DFT results

Formula & Symmetry & System & Method & Remark & Result & experimental value \\
\hline
Co$_6$Sc$_2$B & No. 225 & V$_{Co}^{×}$ center, relative to the pure elements, supercell of 36 atoms & DFT-r2SCAN & doubtful & formation energy -1.25 eV & - \\
Ta$_2$ZrC$_3$ (010) & No. 15 & 14.3 Å thin film & MVS & - & work function 3.11 eV & - \\
SrPdSi3 & I4mm & (100) surface, 4.3 Å film & DFT-HSE06 & doubtful & work function 3.84 eV & - \\
Pb$_3$NiY$_5$ & No. 193 & Au$_{Ni}$ center, 1/4 substitution & DFT-PBEsol & - & density of states within about 0.4 eV of the Fermi level 0.769 states/eV per atom & - \\
ordered CdS$_{0.25}$Se$_{0.75}$ & No. 6 & Se$_{S}^{×}$ center (site 1 of 2), 32-atom host supercell & mTASK & - & computed widest gap near the Fermi level 2.352 eV; computed gap between filled and empty levels 2.352 eV & - \\
AgAu$_2$PdBa$_6$ & No. 146 & Pd$_{Au}^{×}$ center (7-fold site), 30-atom host supercell & DFT-r2SCAN & - & density of states within about 0.4 eV of the Fermi level 0.660 states/eV per atom & - \\
Mg2ZnV2O8 & C2/m & - & DFT (LDA) & - & formation energy -2.76 eV/atom & - \\
ZnBaOS & No. 156 & Cl$_{O}$ center, 1/9 substitution & DFT-PBEsol & - & computed widest gap near the Fermi level 1.883 eV; computed gap between filled and empty levels 0.000 eV & undoped ZnBaOS (Cmcm): band gap 3.9 eV (powder, diffuse reflectance) \\
Pd$_3$V$_{13}$ & No. 38 & Vac$_{V}^{×}$ center (site 1 of 7), 32-atom host supercell & DFT-r2SCAN & doubtful: a label or description may not fit the structure that was computed & mean outward shift of the defect site's first shell of neighbours -0.027 Å & - \\
Zr$_3$Hf$_2$N$_4$ (10$\bar{1}$1) & No. 164 & 5.4 Å thin film & DFT-r2SCAN & - & surface energy 2.24 J/m2 & - \\
GaIn$_7$AsSb$_7$ & No. 1 & V$_{In}^{×}$ center (site 1 of 7), relative to the pure elements, supercell of 48 atoms & SevenNet-0 (machine-learned potential) & - & formation energy 1.22 eV & - \\
Pd$_{12}$Zr$_3$Mg & No. 123 & Mg$_{Pd}^{×}$ center (site 3 of 5), relative to the pure elements, supercell of 32 atoms & MACE-MPA-0 (machine-learned potential) & - & formation energy 1.36 eV & - \\